First-principles data

MgMn6Sn6 [P6/mmm] by r2SCAN+rVV10 → density of states within about 0.4 eV of the Fermi level 0.633 states/eV per atom, spin polarisation near the Fermi level -43.18 %, largest spin moment on one atom 3.593 μB; vs measured: ordered moment 2.29 μB (single crystal, for Mn, 5 K, single-crystal neutron diffraction)
(100)-oriented rutile WO$_{2}$ surface, 12.5 Å thin film by DFT (PBE) → work function 5.9 eV; vs measured: WO2 (P21/c): work function 4.95 eV
Ge$_{5}$SiN$_{8}$ [I$\bar{4}$, No. 82], V$_{\mathrm{Ge}}^{0}$ (site 1 of 2), 28 atoms per supercell by DFT (PBE) → mean outward shift of the defect site's first shell of neighbours 0.048 Å, largest shift of a host atom 0.152 Å
(010)-oriented Ta$_{2}$O$_{5}$ surface [Cmmm, No. 65], 19.5 Å thin film by DFT (PBEsol) → surface energy 0.8 J/m2
SmAgCu4 [F-43m] by DFT (PBEsol) (remark: not the ground state) → largest spin moment on one atom 5.464 μB
In$_{2}$Ga$_{4}$Se$_{3}$Te$_{2}$S, 2D form by DFT (PBEsol) → mean distance to the nearest neighbour 2.473 Å, height between the outermost atoms 5.154 Å, lattice constant a 6.738 Å, lattice constant b 6.742 Å, mean distance from In to its 4 nearest neighbours 2.666 Å, mean distance from Ga to its 4 nearest neighbours 2.511 Å
NbV [Cmmm], (100) surface, 9.6 Å film by DFT (PBE) → surface energy 2.3 J/m2
(100)-oriented NbVO$_{5}$ surface [Pmn2$_{1}$, No. 31], 7.4 Å thin film by DFT (PBE) → mean distance to the nearest neighbour 1.735 Å, distance between the film's outermost nuclei 6.245 Å, shortest distance between two atoms 1.606 Å
HfNb2CN2 [Imm2], (010) surface, 6.6 Å film by DFT (PBEsol) → surface energy 1.7 J/m2
LaCu2Sn2 [P4/nmm], Sb substituting for Sn (5-fold site), 12.5% Sb by DFT (PBEsol) → density of states within about 0.4 eV of the Fermi level 0.320 states/eV per atom
WAsBr [Pm, No. 6], 2D form, layer count 1 by PBE+D3(BJ) → cleavage energy 0.8 J/m2
Ge2SnSiO8 [P-1] by DFT (PBE) → mean electron effective mass 0.24 m_e
Sr2CaF6 [P-3m1], neutral H interstitial, 36-atom cell by PW91 → calculated gap between filled and empty levels 3.608 eV
MgCdZn$_{6}$O$_{8}$ [Cm, No. 8], Al$_{\mathrm{Zn}}$ (site 4 of 4), 16.7% Al substitution by DFT (PBEsol) → lattice constant a 10.62 Å, lattice constant b 6.514 Å, lattice constant c 7.732 Å, mean distance from the doped site to its 4 nearest neighbours 1.819 Å, change in volume per atom -0.353 %
TiVGeSi$_{3}$ [C2, No. 5] by DFT (PBEsol) → formation energy -0.5 eV/atom
Ge2SiN4 [Cc] by revPBE+D3 → calculated widest gap near the Fermi level 2.763 eV, calculated gap between filled and empty levels 2.763 eV